Calculated properties

r²SCAN+rVV10 run on Cs2MgSnTe4 (space group I-42m), temperature: 300 finished: lattice thermal conductivity along the c axis at 300 K (BTE, r2SCAN) = 1.53 W/(m·K)
DFT-HSE06 run on high-temperature LaBO3 finished: calculated band gap E_g = 6.24 eV
DFT-r2SCAN run on orthorhombic TiNiSi (space group Pnma) finished: volume = 13.0 Å³/atom; vs observed: volume 13.19 Å³/atom (diffraction)
r²SCAN+rVV10 run on (H3O)NO3 (space group Pna21) finished: density = 1.94 g/cc, formation energy with respect to competing phases = -13 meV per atom, E_coh per atom = 3.64 eV atom⁻¹; vs observed: density 1.764 g/cm³ (solid, 194 K)